DFT results

crystal & symmetry & system & functional & remark & calculated band gap [eV] & expt. \\
\hline
RbTaSI$_{3}$Cl & P1, triclinic & - & GGA-PBEsol & - & 1.36 & - \\
Zn$_{4}$SSe$_{3}$ & Cm, monoclinic & - & DFT-LDA & - & 1.22 & - \\
TlBiS$_{2}$ & R$\bar{3}$m, rhombohedral & P = 0.5 GPa & r2SCANh & - & 1.05 & TlBiS2 (R-3m) at ambient pressure: band gap 0.4 eV \\
TaMnRh$_{2}$ & P4/mmm, tetragonal & - & r²SCAN & doubtful: it relaxed to a cell whose proportions differ from the given one's by over 8% & 0.00 & - \\
SrLuZn$_{2}$Si$_{2}$ & P$\bar{3}$m1, trigonal & using the SrLaZn$_{2}$Si$_{2}$ cell parameters & r²SCAN & - & 0.00 & - \\
RbGeSbBr$_{6}$ & P312, trigonal & +2% [0001] uniaxial strain & DD-PBE0 & - & 4.23 & - \\
InGaZnO$_{4}$ & R3m, rhombohedral & -1.5% [1$\bar{1}$00] uniaxial strain & DFT-LDA & - & 1.33 & unstrained InGaZnO4 (R-3m): band gap 3.27 eV (powder, optical gap) \\
RaAuSeF & P4/nmm, tetragonal & -0.5% biaxial strain parallel to (110) & DFT-LDA & doubtful: the gap is so narrow that the bands may be crossed or inverted & 0.04 & - \\
PdSiS$_{4}$ & P$\bar{1}$, triclinic & - & r2SCAN+rVV10 & - & 0.70 & - \\
V$_{3}$FeO$_{6}$ & R3, rhombohedral & - & HSE & doubtful & 1.63 & - \\
ZrS$_{2}$Br$_{2}$ & C2/m, monoclinic & +2% biaxial strain parallel to (001) & HSE06+D3 & - & 2.36 & - \\
LaNbO$_{4}$ & C2/m, monoclinic & - & HSE & - & 4.67 & LaNbO4 (monoclinic fergusonite, C2/c): band gap 4.35 eV (powder, UV-vis diffuse reflectance) \\
CdHe$_{2}$SnF$_{6}$ & Fm$\bar{3}$m, cubic & - & DSH & - & 10.27 & - \\
Pb2CdSnSe4 & R3m & - & HSE & - & 0.57 & - \\
wurtzite BP & P6$_{3}$mc, hexagonal & - & SOGGA11-X & - & 3.44 & BP (zinc blende, F-43m): band gap 2.0 eV \\
CdBiO$_{2}$I & I4mm, tetragonal & - & HSE & - & 2.39 & CdBiO2I (alloy, I4/mmm): band gap 2.52 eV (nanostructure, optical absorption edge) \\